compound; symmetry; system; method; remark; result
SiP₂N₄S; Pca2₁; -; r²SCAN+rVV10; -; "crystallographic density D_x 2.86 g/cm^3; energy above the lowest-energy combination of other phases 89 meV/atom; cohesive energy per atom 4.86 eV/atom"
Cs₁₀MnGa₉O₂₀(OH)₄; P1; -; hybrid DFT (HSE06); -; "theoretical minimum vertical gap between the valence and conduction bands 1.64 eV; theoretical energy gap including spin-orbit interaction 1.61 eV"
NiCuAg₃; Pbcm; -; DFT (r2SCAN); -; atomic volume 14.8 A^3/atom
MgHf3Mo; P3; -; DFT (r2SCAN); -; "crystallographic density D_x 10.42 g/cm^3; energy above the lowest-energy combination of other phases 37 meV/atom; cohesive energy per atom 5.30 eV/atom; total DOS at the Fermi energy 0.60 per eV per atom"
MnCo₃Ni₄Ge₄; P3̄m1; -; DFT (r2SCAN); -; "elastic shear modulus 64 GPa; Young's modulus E 171 GPa"
Mg₂SbSe₃Br; P3̄m1; -; hybrid DFT (HSE06); -; theoretical minimum vertical gap between the valence and conduction bands 1.76 eV
CeSm₂Ru₂; C2/c; (100) facet; DFT (r2SCAN); -; surface energy σ 1.26 J m⁻²
La₃LuO₆; Ia3̄; -; DFT (r2SCAN); -; total magnetic moment per atom 0.00 μ_B/atom
Sc₃In₃(NO₃)₂F₁₆; P1̄; -; DFT (r2SCAN); -; total magnetic moment per atom 0.00 μ_B/atom
K₃CuSb₂; C2/c; -; hybrid DFT (HSE06); -; "theoretical minimum vertical gap between the valence and conduction bands 1.25 eV; theoretical energy gap including spin-orbit interaction 1.03 eV"
CrTi₂V₂S₆; R3̄; -; DFT (r2SCAN); -; atomic volume 16.8 A^3/atom
ZrFe2Co2Al8; P4/nmm; -; DFT (r2SCAN); -; bulk modulus B_0 140 GPa
Hf₂TaWTc₃Zn; P4mm; -; DFT (r2SCAN); -; "elastic shear modulus 108 GPa; Young's modulus E 275 GPa"
Au2RuTe3; Cm; -; r²SCAN+rVV10; -; "crystallographic density D_x 10.73 g/cm^3; total DOS at the Fermi energy 0.20 per eV per atom"
Zn₅CN₂; P1; -; r²SCAN+rVV10; -; formation energy per atom -0.05 eV/atom
orthorhombic CoTe2; Pnnm; -; a Pourbaix diagram (r²SCAN, with tabulated energies of ions and oxides); -; "worst-case fractional loss of atoms except O and H by dissolution or volatilisation at pH 0 for potentials from −0.2 to 0.2 V 33 %; volume of O-bearing solid corrosion products normalised to the parent volume where the parent is least stable in the −0.2 to 0.2 V window at pH 0 0.00; maximum Pourbaix decomposition energy at pH 0 from −0.2 to 0.2 V 0.30 eV/atom"
Lu₃GaC; Pm3̄m; -; DFT (r2SCAN); -; atomic volume 20.6 A^3/atom
TaNbSi₂N₆; Cm; -; DFT (r2SCAN); -; "crystallographic density D_x 6.36 g/cm^3; energy above the lowest-energy combination of other phases 154 meV/atom; cohesive energy per atom 6.32 eV/atom"
Cu2Ru2O5; P4/mmm; -; DFT (r2SCAN); -; formation energy per atom -0.65 eV/atom
Cd₇CoCr₂₂S₄₀; C2; -; hybrid DFT (HSE06); -; theoretical minimum vertical gap between the valence and conduction bands 1.52 eV
Bi3GaSe6; C2/m; -; r²SCAN+rVV10; -; atomic volume 28.9 A^3/atom
Ca₂CuSnGeAs; P6₃mc; -; DFT (r2SCAN); -; "elastic shear modulus 41 GPa; Young's modulus E 100 GPa"
BaCu₄N₂; P1̄; -; DFT (r2SCAN); -; "largest atomic magnetic moment 0.22 μ_B; saturation magnetic polarisation J_s 0.00 T; magnitude of the spin polarization at the Fermi level 0.00 %; energy of the lowest non-ferromagnetic order relative to the ferromagnetic state -22 meV per magnetic atom"
Ga₅RuO₄; P2₁/m; -; DFT (r2SCAN); -; total magnetic moment per atom 0.00 μ_B/atom
Mn(N₂H₄)(SO₄); Pccn; -; the RPA on the spins' coupling (on r²SCAN+U's orbitals); too small to rank the orders; FM stabilisation energy in the random-phase approximation (RPA) -3 meV per magnetic atom
DyFe₂Co₃; P6₃mc; -; DFT (r2SCAN); 4f moments left out; total magnetic moment per atom 1.71 μ_B/atom
Sc₂Ir₂B; Amm2; -; DFT (r2SCAN); -; formation energy per atom -0.88 eV/atom
BaIn₂Se₄; I422; -; DFT (r2SCAN); -; "crystallographic density D_x 5.08 g/cm^3; cohesive energy per atom 3.66 eV/atom"
CuRuO₃; Im3̄; -; r²SCAN+U; -; atomic volume 10.1 A^3/atom
NaAgSiF₆; Immm; -; DFT (r2SCAN); -; atomic volume 15.9 A^3/atom
CrTh₂N₄; I4/mmm; -; DFT (PBEsol); -; atomic volume 12.5 A^3/atom
orthorhombic dimanganese boride; Fddd; -; DFT (r2SCAN); -; bulk modulus B_0 222 GPa